r2SCAN+rVV10 run on C₁₆H₁₄CoN₈ (P2₁/c) finished: theoretical min. direct gap = 1.29 eV
DFT-HSE06 run on V₂O₃F (Amm2) finished: theoretical min. direct gap = 2.10 eV
DFT-HSE06 run on copper niobate (P1̄) finished: theoretical min. direct gap = 3.97 eV
r2SCAN+U run on CaCrO₃ (P1̄) finished: theoretical min. direct gap = 0.74 eV
DFT-HSE06 run on aluminum oxyfluoride (P2₁/c) finished: theoretical min. direct gap = 7.17 eV, theoretical Eg (with SOC) = 7.15 eV
DFT-HSE06 run on lithium tetrafluoroantimonate (P2₁3) finished: theoretical min. direct gap = 6.78 eV, theoretical Eg (with SOC) = 6.61 eV, theoretical lowest direct bandgap including spin-orbit interaction = 6.69 eV
DFT-HSE06 run on Tl3TaSe3S (R3m) finished: theoretical min. direct gap = 2.68 eV, theoretical Eg (with SOC) = 2.26 eV, theoretical lowest direct bandgap including spin-orbit interaction = 2.40 eV
DFT-HSE06 run on AgCu₃Ta₄O₁₂ (Im3̄) finished: theoretical min. direct gap = 1.24 eV, theoretical Eg (with SOC) = 1.22 eV, theoretical lowest direct bandgap including spin-orbit interaction = 1.22 eV
r2SCAN+U run on Pb₂Mn₂CrO₉ (P1̄) finished: theoretical min. direct gap = 1.82 eV, theoretical Eg (with SOC) = 1.71 eV
DFT-HSE06 run on lithium iodate (Pna2₁) finished: theoretical min. direct gap = 5.32 eV, theoretical Eg (with SOC) = 5.23 eV, theoretical lowest direct bandgap including spin-orbit interaction = 5.23 eV; vs expt.: LiIO3 (P63): band gap = 4.0 eV (room-temperature experimental gap)
DFT-HSE06 run on RbBiMn₂Cl₈ (P1̄) finished: theoretical min. direct gap = 4.09 eV, theoretical Eg (with SOC) = 3.19 eV
DFT-HSE06 run on K₃Mg₂CoF₉ (P3̄m1) finished: theoretical min. direct gap = 5.15 eV